DFT results

Task: estimate the HISS result for the (010) surface of Na2CN2 (space group C2/m) (14.8 Å film).
Answer: computed lowest direct band-gap energy E_dir 4.493 eV

Q: What does HSE06 give for Zn5Se3Te2 (space group R3m)?
A: The computed lowest direct band-gap energy E_dir is 1.381 eV.

Q: What does TASK give for the tetragonal BeHgS2(110) surface (space group I-42d) (slab thickness = 5.8 Å)?
A: The computed lowest direct band-gap energy E_dir is 3.095 eV.

Task: estimate the HSE06 result for the orthorhombic NaLiTe(010) surface (space group Pnma) (slab thickness = 9.1 Å).
Answer: computed lowest direct band-gap energy E_dir 2.840 eV

Task: estimate the HSE03 result for the tetragonal AgCd2AlS4(100) surface (space group I-42m) (slab thickness = 11.5 Å).
Answer: computed lowest direct band-gap energy E_dir 2.195 eV

Q: What does HISS+SOC give for the rhombohedral B4PAs2Sb(11-20) surface (space group R3m) (slab thickness = 3.4 Å)?
A: The computed lowest direct band-gap energy E_dir is 2.486 eV.

Q: What does HISS+SOC give for the double perovskite Ca2MgWO6(010) surface (slab thickness = 8.3 Å)?
A: The computed lowest direct band-gap energy E_dir is 4.122 eV.

Task: estimate the HSE06+D3 result for a sheet of Zr2Sn3S7Se3 (space group Cm) (1 layer).
Answer: computed lowest direct band-gap energy E_dir 1.978 eV

Q: What does HSE06 give for the monoclinic Rb2Na3Br5(010) surface (space group C2/m) (slab thickness = 4.5 Å)?
A: The computed lowest direct band-gap energy E_dir is 5.209 eV.

Task: estimate the PBEsol result for the tetragonal Cd2SnGeAs4(100) surface (space group I-4) (slab thickness = 9.0 Å).
Answer: computed lowest direct band-gap energy E_dir 0.503 eV

Q: What does PBEsol give for the (100) surface of Rb4GaI5 (space group I4) (11.2 Å film)?
A: The computed lowest direct band-gap energy E_dir is 3.171 eV.

Q: What does HSEsol give for a (110) slab of ZrTiO4 (approximately 7 Å in thickness, {100}-oriented in the parent tetragonal frame, sulfur in place of the outermost oxygen)?
A: The computed lowest direct band-gap energy E_dir is 1.928 eV.

Task: estimate the r2SCAN result for the (100) surface of SrCu2SiS4 (space group I-42m) (15.3 Å film).
Answer: computed lowest direct band-gap energy E_dir 1.704 eV
In the lab, bulk SrCu2SiS4 (P31) shows a smallest direct gap of 3.4 eV (powder, diffuse reflectance).

Task: estimate the sX-LDA result for the (11-20) surface of FrLuS2 (space group R-3m) (7.9 Å film).
Answer: computed lowest direct band-gap energy E_dir 2.590 eV

Q: What does LDA give for the monoclinic AgZnGaS3(010) surface (space group Cm) (slab thickness = 7.6 Å)?
A: The computed lowest direct band-gap energy E_dir is 1.805 eV.

Q: What does HISS+SOC give for Ca2HgI4 (space group R-3m)?
A: The computed lowest direct band-gap energy E_dir is 4.247 eV and the harmonic mean of the directional hole effective masses is 3.515 mₑ.

Task: estimate the HSE06 result for a (11-20) film of TlCdInBr6 (about 10 Å thick, with I for the outermost Br).
Answer: computed lowest direct band-gap energy E_dir 3.494 eV

Q: What does HSEsol give for the (110) surface of BaCa3Se4 (space group P4/mmm) (12.2 Å film)?
A: The computed lowest direct band-gap energy E_dir is 2.870 eV.

Task: estimate the HSEsol result for the (100) surface of BeZnSn2As4 (space group I-42m) (14.4 Å film).
Answer: computed lowest direct band-gap energy E_dir 0.294 eV

Task: estimate the rVV10 result for the triclinic Ca3SiO4Br2(110) surface (space group P-1) (slab thickness = 8.8 Å).
Answer: computed lowest direct band-gap energy E_dir 3.309 eV

Q: What does TASK give for the rhombohedral LiSnS2(10-10) surface (space group R-3m) (slab thickness = 4.3 Å) (remark: doubtful: a label or description may not fit the structure that was computed)?
A: The computed lowest direct band-gap energy E_dir is 1.694 eV.

Task: estimate the GW (G0W0 from r2SCAN) result for the orthorhombic NaHF2(001) surface (space group Pnnm) (slab thickness = 8.6 Å) (remark: doubtful).
Answer: computed lowest direct band-gap energy E_dir 11.75 eV

Q: What does MS-B86bl give for the tetragonal In2AlAsSb2(100) surface (space group I-4m2) (slab thickness = 4.4 Å)?
A: The computed lowest direct band-gap energy E_dir is 1.117 eV.

Task: estimate the LDA result for Al2BP2As (space group I-4m2).
Answer: computed lowest direct band-gap energy E_dir 0.758 eV